Computed values

[r2SCAN] cubic BaMgBiTaO₆ in F4̄3m: volume = 13.0 Å³/atom
[vdW-DF2] orthorhombic Hf₃Si in Pmmn: density of states within about 0.2 eV of the Fermi level = 0.654 states/eV per atom
[HSE06] monoclinic FeSbO₄ in C2: calculated band gap = 4.16 eV
[HSE06] B2 SrS, 4.5 GPa: volume = 22.6 Å³/atom [measured: SrS (Fm-3m) at ambient pressure: volume = 27.27 Å³/atom (diffraction)]
[PET-OMat-S (machine-learned potential)] LaPt5 in R3m: formation energy = -0.60 eV/atom
[BEEF-vdW] Ni5Sn in C2/m, spins ferromagnetic: magnetic moment = 0.10 μB/atom
[HSE06] cubic Mo₇Co in Im3̄m: density of states within about 0.2 eV of the Fermi level = 0.470 states/eV per atom, spin polarisation near the Fermi level = 28.35 %, largest spin moment on one atom = 2.040 μB
[TASK] MgPb3S3Se in R3m, +4.5% biaxial strain in the (0001) plane, other dimensions held: median energy of the optical transitions = 4.388 eV
[r2SCAN] orthorhombic Bi₂SbS₄ in Imma, uniaxial [100] strain of +2%: lattice constant a = 8.075 Å, lattice constant b = 11.13 Å, lattice constant c = 8.285 Å, density = 5.960 g/cm³, mean distance to the nearest neighbour = 2.803 Å, shortest distance from Bi to its first shell of neighbours = 2.784 Å
[GAM] hexagonal Nb₄TiC₃ in P6₃/mmc, 4 GPa: density of states within about 0.4 eV of the Fermi level = 0.676 states/eV per atom
[PBEsol] Fe3AlN4 in R3m, +2.4% biaxial strain in the (0001) plane, other dimensions held: mean distance to the nearest neighbour = 1.839 Å, shortest distance from Al to its first shell of neighbours = 1.862 Å, longest distance from Al to its first shell of neighbours = 1.988 Å
[rVV10] monoclinic NbReSe₄ in Pm: formation energy = -0.60 eV/atom
[revTPSS] Ni3Sb in Pm-3m: volume = 12.4 Å³/atom [measured: Ni3Sb (Pmmn): volume = 13.02 Å³/atom (diffraction)]
[PBEsol] monoclinic Ta₂Mo₅ in C2/m: lowest optical phonon at the zone centre (negative if imaginary) = 111.6 cm⁻¹
[MACE-MPA-0 (machine-learned potential)] monoclinic Cd₄HgS₂Te₃ in Cm: formation energy = -0.45 eV/atom
[HSE06] trigonal Gd₂CN₂O₂ in P3̄m1, at the lattice parameters of Ho₂CN₂O₂: largest spin moment on one atom = 6.837 μB
[GLLB-SC] hexagonal Xe in P6₃/mmc, 6 GPa: hole mass (harmonic mean over directions) = 0.868 m_e
[rev-vdW-DF2] tetragonal GeSe in I4/mmm: density of states within about 0.2 eV of the Fermi level = 0.075 states/eV per atom
[LDA] tetragonal CsMg₄SbBi₂ in P4/mmm: bulk modulus = 29 GPa
[PET-OMat-S (machine-learned potential)] tetragonal LaRhNiSnSb in P4/nmm, (100) plane strained biaxially by -2%: volume = 20.5 Å³/atom
[MACE-MPA-0+D3(BJ) (machine-learned potential)] orthorhombic Cs₃AsO₄ in Imm2 (remark: without LO-TO splitting): highest zone-center phonon = 753 cm-1
[vdW-DF2] rhombohedral In₄Al₂P₃Sb₂As in R3: formation energy = -0.25 eV/atom
[r2SCAN] tetragonal Nb₄AlSn in I422: volume = 18.6 Å³/atom
[PBEsol] Lu4SiGeS2 in Cmmm: density of states within about 0.2 eV of the Fermi level = 0.191 states/eV per atom
[PBEsol] YRu3AlP in P-6m2: formation energy = -0.56 eV/atom
[evGW0@r2SCAN] triclinic Cs₂AlGaC₄O₁₂ in P1̄: calculated band gap = 7.25 eV
[PBEsol] cubic MnGa₄ in Im3̄m, (110) plane strained biaxially by +2% (remark: not the ground state): volume = 17.2 Å³/atom
[MACE-MPA-0 (machine-learned potential)] PtO2 in Pa-3: volume = 10.4 Å³/atom
[PBEsol] orthorhombic W₅Co in Cmmm, uniaxial [100] strain of -2.25%: lattice constant a = 4.253 Å, lattice constant b = 13.05 Å, lattice constant c = 3.201 Å, density = 18.29 g/cm³, mean distance to the nearest neighbour = 2.660 Å, shortest distance from Co to its first shell of neighbours = 2.661 Å
[vdW-DF-C09] tetragonal Pb₂SnZnTe₄ in P4/mmm, 8 GPa: density of states within about 0.2 eV of the Fermi level = 0.194 states/eV per atom
[PBEsol] rhombohedral CdHfF₆ in R3̄ (remark: doubtful): hole mass (harmonic mean over directions) = 0.997 m_e
[PET-MAD-S 1.6 (machine-learned potential)] tetragonal ScTa₂In₄ in I4/mmm: volume = 21.0 Å³/atom